First-principles data

crystal; symmetry; system; method; volume [Å³ per atom]; measured
hexagonal MnScO3; #185; -; r²SCAN+U; 11.0; -
La0.875Bi0.125VO4; I41/amd; random alloy; r2SCAN; 15.1; -
GaPAs (As fraction 0.625); #186; substitutionally disordered alloy; r2SCAN; 21.8; -
monoclinic La5O2NS4; #12; -; r2SCAN; 22.2; -
cubic ordered In0.875Al0.125P; #216; -; r²SCAN+rVV10; 24.8; -
Gd3Bi0.75Sb0.25O3; #12; substitutionally disordered alloy; r2SCAN; 19.5; -
Ca0.75La0.25Ni2Ge2; #139; substitutionally disordered alloy; r2SCAN; 16.6; -
Lu0.2Sc1.8Si2O7; C2/m; random alloy; r2SCAN; 11.6; -
tetragonal Ba2CuF6; #139; -; r2SCAN; 14.9; Ba2CuF6 (Cmce): volume 15.09 Å³/atom (diffraction)
GaAlAs (Ga fraction 0.364); #216; substitutionally disordered alloy; r2SCAN; 22.8; -
triclinic RbPuH2Br8; #2; -; r²SCAN+rVV10; 29.9; -
Bi2FeAl3O9; Pbam; random alloy; r²SCAN+U; 12.4; -
cubic V8C7; #212; -; r2SCAN; 9.5; -
Gd0.125Y0.875TaO4; C2/c; random alloy; r2SCAN; 12.3; -
Gd0.75Y1.25Ti2O7; Fd-3m; random alloy; r2SCAN; 11.8; -
MnPd0.75Ni0.25; #123; substitutionally disordered alloy; r2SCAN; 14.1; -
orthorhombic BaFe2(P2O7)F2; #59; -; r²SCAN+U; 13.4; volume 13.35 Å³/atom (diffraction)
Ba2Ir0.733Sn0.267O4; #139; substitutionally disordered alloy; r2SCAN; 15.7; -
Gd0.75Er0.25PdSi; Pmmn; random alloy; r2SCAN; 18.9; -
tetragonal YBiOS2; #129; -; r²SCAN+rVV10; 21.2; -
orthorhombic Ca3In2As4; #58; -; r²SCAN+rVV10; 25.5; -
Ir0.254Rh0.746; #225; substitutionally disordered alloy; r2SCAN; 13.8; -
beta-Zn2P2O7; #12; -; r2SCAN; 10.8; Zn2P2O7 (C2/c): volume 10.96 Å³/atom (diffraction)
tetragonal MgNiO2; #141; -; r²SCAN+U; 9.2; -
C49 TiSi2; #63; -; r2SCAN; 14.2; TiSi2 (Fddd): volume 14.14 Å³/atom (diffraction)
γ-Y2Si2O7; -; -; r2SCAN; 12.9; Y2Si2O7 (C2/m): volume 12.92 Å³/atom (280 K, diffraction)
triclinic Al2P4S13; #2; -; r²SCAN+rVV10; 23.2; -
BaMo2O3(PO4)(P2O7); Cc; -; r²SCAN+U; 13.6; -
orthorhombic Zr3N4; -; -; r2SCAN; 12.4; Zr3N4 (I-43d): volume 10.94 Å³/atom (diffraction)
InO; I4/mmm; -; r2SCAN; 18.2; -
HoPd2Ge2; I4/mmm; -; r2SCAN; 18.0; volume 17.78 Å³/atom (diffraction)
Sm2CoScO6; P21/c; -; r²SCAN+U; 11.5; -